Computed values

AgCoO2 [P4/mmm] / GGA-PBE (remark: not the ground state) / volume 11 Å³/atom
InLi2F3 [Immm], at 4.5 GPa / r²SCAN+D3(BJ)-ATM / volume 11 Å³/atom
Heusler Ni2MnSn [Fm-3m, no. 225] / SevenNet-l3i5 (machine-learned potential) / volume 14 Å³/atom; vs lab value: volume 13.91 Å³/atom (diffraction)
TaSi2 [Fddd, no. 70] / GGA-PBE / volume 15 Å³/atom; vs lab value: TaSi2 (P6422): volume 14.47 Å³/atom (diffraction)
BaMnF4 [Cmc21], no spin / GGA-PBE / volume 15 Å³/atom; vs lab value: BaMnF4 (Cmc21): volume 15.93 Å³/atom (255 K, diffraction)
KLaTiO4 [P4/nmm, no. 129] / r²SCAN / volume 14 Å³/atom; vs lab value: volume 14.20 Å³/atom (298 K, diffraction)
LiHF2 [R-3m, no. 166] / PET-MAD-S 1.6+D3(BJ) (machine-learned potential) / volume 8 Å³/atom
InCu7O4 [C2/m, no. 12] / MACE-MPA-0 (machine-learned potential) / volume 14 Å³/atom